First-principles data

* CsNaCd2Sb2 [P-3m1], (11-20) surface, 4.8 Å film: r2SCAN meta-GGA computed minimum vertical band gap 1.154 eV
* ScAgP2Se6 [P-31c], sheet, 3 layers: HISS (remark: doubtful: the cell may not be fully relaxed) computed minimum vertical band gap 3.044 eV
* Al3PAs2(010) surface [Cmc21], 10.3 Å thick: HSE06 hybrid DFT computed minimum vertical band gap 2.471 eV
* ZrHf4Se10 [C2/m], sheet, 2-layer stack: HISS computed minimum vertical band gap 2.038 eV
* orthorhombic magnesium tin nitride(100) surface, 11.8 Å thick: DFT (PBEsol) computed minimum vertical band gap 0.337 eV [experiment: bulk MgSnN2 (alloy, Fm-3m): band gap 2.3 eV]
* MgSbSe2Br [C2/m]: HSE06 hybrid DFT computed minimum vertical band gap 2.317 eV, m_h* (harmonic average over directions) 1.677 m_0
* CdCu2SiS2Se2(110) surface [Fmm2], 8.3 Å thick: HSE06 hybrid DFT computed minimum vertical band gap 1.389 eV
* VHgO3 [P-1], sheet, 2-layer stack: N12-SX computed minimum vertical band gap 3.156 eV
* Mg3Se2Te(010) surface [Cc], 19.4 Å thick: HSE06 hybrid DFT computed minimum vertical band gap 3.317 eV
* KCsS(100) surface [P4/nmm], 7.6 Å thick: r2SCAN meta-GGA computed minimum vertical band gap 1.992 eV
* lithium borocarbide (LiBC) [P63/mmc], (11-20) slab, 8.2 Å thick: DFT (PBEsol) computed minimum vertical band gap 1.271 eV
* Ag3SiTe4 [I-42m], (100) surface, 12.3 Å film: r2SCAN meta-GGA computed minimum vertical band gap 0.271 eV
* TiK2Br4I2(001) surface [C2/m], 12.5 Å thick: MS0 computed minimum vertical band gap 1.873 eV
* ZnSn2O3 [Pmn21], sheet, 2-layer stack: rVV10 computed minimum vertical band gap 1.869 eV
* ZrTa2SiC4 [P3m1], (11-20) surface, 6.7 Å film: HISS+SOC computed minimum vertical band gap 0.982 eV
* Pb6STe5(10-10) surface [P-3m1], 11.7 Å thick: HSE06 hybrid DFT computed minimum vertical band gap 0.882 eV
* SnSeTe(010) surface [Pnma], 8.1 Å thick: PBEsol+D3 computed minimum vertical band gap 0.499 eV
* LiNaTe(100) surface [P4/nmm], 13.4 Å thick: sX-LDA computed minimum vertical band gap 2.302 eV
* SnFr2I4, (100) film, film thickness ~12 Å, plane indexed on the ordered lattice, Cl replacing the outermost I atoms: HISS computed minimum vertical band gap 2.379 eV
* GaTaO4 [Pbcn]: HSE06 hybrid DFT computed minimum vertical band gap 4.715 eV
* TlHfS2F [P21/m], (010) surface, 12.7 Å film: HSE06 hybrid DFT computed minimum vertical band gap 2.213 eV
* Al2CaSe4(100) surface [I422], 14.9 Å thick: GW (G0W0@r²SCAN) computed minimum vertical band gap 4.595 eV
* HgCu2SiS3Se [Cm]: HSE06 hybrid DFT computed minimum vertical band gap 1.460 eV, m_h* (harmonic average over directions) 0.425 m_0
* BiAlPt2Zr2 [I-42d]: HSE06 hybrid DFT computed minimum vertical band gap 1.289 eV, m_h* (harmonic average over directions) 0.586 m_0